Calculated properties

BeAu in Pm-3m by MS2 → DOS near E<sub>F</sub> (about ±0.2 eV) 0.230 states/eV per atom, mean magnitude of the group velocity on the Fermi surface 13.34 10⁵ m/s
rock-salt BaTe in Fm-3m, -1% biaxial strain in the (110) plane by PBEsol → B<sub>0</sub> 34 GPa [lab value: unstrained BaTe (Fm-3m): bulk modulus = 29.4 GPa]
Mo1 P3 Re1 Ta1 in P-6, No. 174 by PBE → DOS near E<sub>F</sub> (about ±0.2 eV) 0.350 states/eV per atom
InBN2 in P-4m2, -2% biaxial strain in the (001) plane by PBE → calculated direct gap E<sub>g</sub>,dir 0.747 eV
rock-salt yttrium monosulfide in Fm-3m, No. 225, under uniaxial strain of +1% in the [110] direction by PET-OMat-S (machine-learned potential) → strain energy per atom 0.183 meV per atom, σ (uniaxial, tension positive) 0.307 GPa
wulfenite (lead molybdate) in I4<sub>1</sub>/a, No. 88 by PBEsol → Hill shear modulus 26.51 GPa, isotropic Young's modulus in the Voigt–Reuss–Hill (VRH) scheme 71.12 GPa, C<sub>11</sub> 114.0 GPa, C<sub>12</sub> 70.05 GPa, C<sub>13</sub> 53.93 GPa, C<sub>33</sub> 95.76 GPa [lab value: shear modulus = 24.45 GPa (298 K, Hill average from single-crystal elastic constants, ultrasonic pulse), Young's modulus = 66 GPa, C11 = 109 GPa (ultrasound velocities), C12 = 63.2 GPa (experiment of Gabrielyan 1975), C13 = 52.8 GPa (single crystal), C33 = 95.2 GPa (experiment of Gabrielyan 1975)]
sphalerite zinc telluride, +1.6% isotropic strain within the (001) plane by GW (G₀W₀@PBE) → calculated direct gap E<sub>g</sub>,dir 2.113 eV [lab value: unstrained ZnTe (cubic, F-43m): band gap = 2.26 eV (300 K)]
Lu1 Ni1 Sb1 in F-43m, No. 216, with the lattice vectors of ScNiSb by HSE06 → net magnetization 0.00 Bohr magnetons per atom
Nb2 Ti1 in P-3m1, No. 164, with the lattice vectors of TiW<sub>2</sub> by PBE+SOC → DOS near E<sub>F</sub> (about ±0.2 eV) 1.298 states/eV per atom, mean magnitude of the group velocity on the Fermi surface 2.921 10⁵ m/s
Ag1 Al1 in P-6m2, No. 187 by optB88-vdW → DOS near E<sub>F</sub> (about ±0.2 eV) 0.274 states/eV per atom, mean magnitude of the group velocity on the Fermi surface 10.07 10⁵ m/s
C1 N1 Ti2 in R-3m, No. 166 by PBEsol → heat of formation -1.46 eV atom⁻¹
calcite calcium carbonate by MACE-MPA-0 (machine-learned potential) → average volume per atom 12.6 Å^3/atom [lab value: volume = 12.24 Å³/atom (diffraction)]